DFT results

DFT-LDA gives a (100) film of CuAl8 (~8 Å slab cut parallel to {110} of the cubic parent structure, with Ga occupying the outermost Al sites) (remark: doubtful) a DOS within ~0.2 eV of EF of 0.356 states/eV per atom.
DFT (PBEsol) gives MgAu3Zn4 (0 1 0) (C2/m) (film thickness 3.6 Å) (remark: doubtful) a DOS within ~0.2 eV of EF of 0.349 states/eV per atom.
SG4 gives ZnCd3Hg6S4Te6 (Pm) an atomic volume of 30 A^3/atom.
optPBE-vdW gives a (001) film of SrCuSn2 (~9 Å thick, outermost Sn replaced by Pb) a DOS within ~0.2 eV of EF of 0.484 states/eV per atom.
CAM-B3LYP gives Cr substituting for Pd (site 2 of 3) in vysotskite (PdS) (P42/m) (1 in 16) a calculated widest DOS gap near the Fermi level EF of 3.543 eV, a calculated gap between the highest occupied and lowest unoccupied levels of 3.543 eV, a net μ_spin per cell of 4 μ_B and a largest atomic spin magnetic moment of 3.599 μ_B. Experiment gives undoped PdS (P42/m) an optical gap of 1.6 eV (at an unstated temperature).
HSEsol gives W5Mo4 (1 0 0) (I4/mmm) (film thickness 14.1 Å) a calculated bandgap energy of 0.0 eV.
DFT (r2SCAN) gives La3N2S (11-20) (P-3m1) (film thickness 3.8 Å) a workfunction of 2.5 eV.
r2SCAN0 predicts that an arsenic substitutional on sulfur (site 4 of 4) in W3MoS4Se2Te2 (P3m1) (substitution level 1/16) (remark: doubtful) has a net μ_spin per cell of 0.500 μ_B and a largest atomic spin magnetic moment of 0.103 μ_B.
DFT (PBEsol) gives Ba3CaW2O6F8 (P1) a formation energy of -3.2 eV/atom.
hybrid DFT (HSE06) gives a (100) film of MnAl (manganese aluminum) (ca. 8 Å thick, in the ordered crystal's own setting, outermost Al sites occupied by In) a net spin moment of 1.8 μB/atom.
DFT (r2SCAN) predicts that IrCo4Pt (10-10) (P-3m1) (film thickness 4.5 Å) has a net spin moment of 1.5 μB/atom.
DFT (r2SCAN) gives Zr2Co3Al (P6_3/mmc) a unit-cell parameter a of 5.075 Å, a unit-cell edge length c of 7.617 Å, a D_calc of 7.551 g cm⁻³, an average nearest-neighbor distance ⟨dNN⟩ of 2.539 Å and a minimum nearest-neighbour distance of 2.431 Å.